Rb4Ge(P2Se6)2 (Pca21): theory against experiment

Volume
- calculated, r2SCAN0: 31.77 Å³/atom
- calculated, optB88-vdW: 30.07 Å³/atom
- calculated, r2SCAN+rVV10: 29.8 Å³/atom
- calculated, r2SCAN: 31.63 Å³/atom
- calculated, LDA: 27.41 Å³/atom
- calculated, PBEsol: 29.7 Å³/atom
- calculated, rev-vdW-DF2: 29.72 Å³/atom
- calculated, vdW-DF3-opt2: 29.21 Å³/atom
- calculated, LAK: 31.8 Å³/atom
- calculated, r2SCAN+D4: 30.45 Å³/atom
- calculated, HSE06: 33.3 Å³/atom
- calculated, optB86b-vdW: 29.58 Å³/atom
- calculated, PBE0: 33.2 Å³/atom
- calculated, PBE: 33.49 Å³/atom
- experiment: 30.18 Å³/atom (293 K, diffraction)